r2SCAN+D4 run on Rb₂Ca₂SbBi (P4mm), -1.5% strain applied along the [100] axis finished: static dielectric constant ε0 = 10.4
PET-MAD-S 1.6 (machine-learned potential) run on Hg2Mg2Se3Te (P-4m2), +0.8% biaxial strain in the (100) plane (remark: without LO-TO splitting) finished: highest phonon wavenumber at q = 0 (without LO–TO splitting) = 296 cm-1
DFT (PBEsol) run on SrZn₂PtGe (I4mm) finished: C33 = 128.7 GPa, C44 = 35.63 GPa, isotropically averaged Drude plasma energy = 4.943 eV, unscreened plasma energy in the basal plane = 4.529 eV, Drude plasma frequency for light polarized along c = 5.679 eV, ⟨ρλ⟩ (orientational average) = 15.32 10⁻¹⁶ Ω m²
DFT (LDA) run on CaBi (P63/mmc), -1.6% biaxial strain in the (0001) plane (remark: doubtful) finished: E_strained − E_unstrained = 5.303 meV/atom
TPSSh run on LiNbO3-type ZnTiO₃ (R3c), -4.5% strain applied along the [0001] axis finished: computed band gap = 3.95 eV; vs measured: unstrained ZnTiO3 (R-3): band gap 3.1 eV
hybrid DFT (HSE06) run on YPd₅Si (P4/mmm) finished: electronic DOS in a window of about ±0.2 eV centered on the Fermi energy = 0.118 states/eV per atom
DFT (PBEsol) run on Sc2NiAl (P4/mmm), on the lattice of Sc2NiIn finished: electronic DOS in a window of about ±0.2 eV centered on the Fermi energy = 0.664 states/eV per atom
hybrid DFT (HSE06) run on Pd₃InSnBi (R3), using the Au₃InSnBi cell parameters finished: computed band gap = 0.00 eV
r2SCAN+D3(BJ) run on GaAl2Te3 (C2/m) finished: hole effective mass mh* harmonically averaged over directions = 0.454 m₀
mBEEF run on Mg₆AgZn (I4/mmm) finished: electronic DOS in a window of about ±0.2 eV centered on the Fermi energy = 0.349 states/eV per atom
r2SCAN0 run on Cd₃S₂Se (P31m) finished: computed lowest direct band-gap energy E_dir = 2.857 eV
rVV10 run on 1T-NbTe2 (P-3m1), -1% uniaxial strain along [1-100] (remark: without LO-TO splitting) finished: highest phonon wavenumber at q = 0 (without LO–TO splitting) = 246 cm-1; vs measured: unstrained NbTe2 (monoclinic distorted 1T, C2/m): highest zone-centre phonon 254.1 cm⁻¹ (Raman spectroscopy)
DFT (r2SCAN) run on CsLiGeF₆ (P312), +1.5% biaxial strain parallel to (0001) (remark: without LO-TO splitting) finished: highest phonon wavenumber at q = 0 (without LO–TO splitting) = 608 cm-1
DFT (r2SCAN) run on Fe2AlGe (Fm-3m) finished: formation energy from the elements = 0.04 eV atom⁻¹
DFT (r2SCAN) run on Li4Sr3SnGeN6 (Cm) finished: static dielectric constant ε0 = 21.7
HSE06+D3(BJ) run on P₂S₃ (Pnma) (remark: without LO-TO splitting) finished: highest phonon wavenumber at q = 0 (without LO–TO splitting) = 553 cm-1